DFT results

| crystal | symmetry | case | theory | remark | ω_max(Γ) [1/cm] | measured |
|---|---|---|---|---|---|---|
| Nb2VRh | P4/mmm | (001) plane strained biaxially by +3% | SG4 | without LO-TO splitting | 268 | - |
| L12 Pt3Ag | Pm-3m | - | LDA | without LO-TO splitting | 213 | - |
| PtNb2S4Se2 | C2/m | - | r2SCAN+D3(BJ) | without LO-TO splitting | 382 | - |
| AgMnO2 | C2/m | (100) plane strained biaxially by +2% | PET-OMat-S (machine-learned potential) | not the ground state; without LO-TO splitting | 568 | - |
| Au2SbSn | Pm | - | GGA-PBEsol | without LO-TO splitting | 138 | - |
| Ba2ZnF6 | P-3m1 | - | r²SCAN | without LO-TO splitting | 452 | - |
| SrSn2N2 | R-3m | - | SevenNet-l3i5+D3(BJ) (machine-learned potential) | doubtful: it relaxed to a cell whose proportions differ from the given one's by over 8%; without LO-TO splitting | 462 | - |
| V8Pd | I4/mmm | at 3 GPa | GGA-PBEsol | without LO-TO splitting | 339 | - |
| TiGaSi | Cmcm | -0.8% strain applied along the [010] axis | r²SCAN | without LO-TO splitting | 401 | - |
| gallium nitride (GaN) | - | +3% (10-10) biaxial strain, out-of-plane dimension fixed | PBE0 | without LO-TO splitting | 654 | unstrained GaN (P63mc): highest zone-centre phonon = 692 cm⁻¹ (300 K, inelastic x-ray scattering) |
| InAlP2 | Pmm2 | - | r²SCAN | without LO-TO splitting | 451 | - |
| Sr2TaNbO7 | Cm | (001) plane strained biaxially by -4.5% | GGA-PBEsol | without LO-TO splitting | 892 | - |
| PtSi | P4/nmm | - | AM05 | without LO-TO splitting | 400 | - |
| 2H-tungsten ditelluride | - | uniaxially strained by +1.6% along [0001], zero transverse strain | LDA | without LO-TO splitting | 247 | - |
| HgMg3S2Te2 | R3m | - | PET-OMat-S (machine-learned potential) | without LO-TO splitting | 351 | - |
| MgCd3Zn2Se6 | P3m1 | (11-20) plane strained biaxially by +1.6% | PET-OMat-S (machine-learned potential) | without LO-TO splitting | 286 | - |
| ZnNbF6 | P312 | (0001) plane strained biaxially by +1.6% | r²SCAN | without LO-TO splitting | 613 | - |
| Al2BAs3 | P3m1 | at 3 GPa | GGA-PBEsol | without LO-TO splitting | 643 | - |
| NaYOsH6 | F-43m | at 8 GPa | r²SCAN | without LO-TO splitting | 2045 | - |
| monoclinic Ga2S3 | Cc | - | GGA-PBEsol | without LO-TO splitting | 393 | highest zone-centre phonon = 411 cm⁻¹ (powder, infrared spectroscopy) |
| KLiCu2Br4 | I222 | +1% strain applied along the [010] axis | HSE | without LO-TO splitting | 299 | - |
| Nb2TaMo3 | P2/m | - | GGA-PBEsol | without LO-TO splitting | 245 | - |
| aluminum sulfide (Al2S3) | C2/m | - | r²SCAN | without LO-TO splitting | 480 | - |
| chalcopyrite MgSiAs2 | I-42d | +3% biaxial strain in the (001) plane | LDA | without LO-TO splitting | 392 | - |
| Sc2CS | R3m | +2% (0001) biaxial strain, out-of-plane dimension fixed | SevenNet-0 (machine-learned potential) | without LO-TO splitting | 481 | - |
| CrMn2Ni | P4/mmm | -0.75% strain applied along the [100] axis | PET-OMat-S (machine-learned potential) | without LO-TO splitting | 256 | - |
| Cd4SSe3 | Pm | +1.6% biaxial strain in the (001) plane | Stillinger-Weber (force field) | without LO-TO splitting | 349 | - |
| 2H-SiGe | - | - | LDA | without LO-TO splitting | 410 | Si0.5Ge0.5 (diamond-type random alloy, Fd-3m): highest zone-centre phonon = 490 cm⁻¹ (film, 300 K, Raman scattering) |
| Ti2InC | R3m | - | GGA-PBEsol | without LO-TO splitting | 652 | - |
| Ta4W | R-3m | - | HSE | without LO-TO splitting | 176 | - |
| BaSn2Te3 | P-3m1 | - | MACE-MPA-0 (machine-learned potential) | without LO-TO splitting | 130 | - |
| FrK2F3 | P-3m1 | - | PET-MAD-S 1.6 (machine-learned potential) | without LO-TO splitting | 249 | - |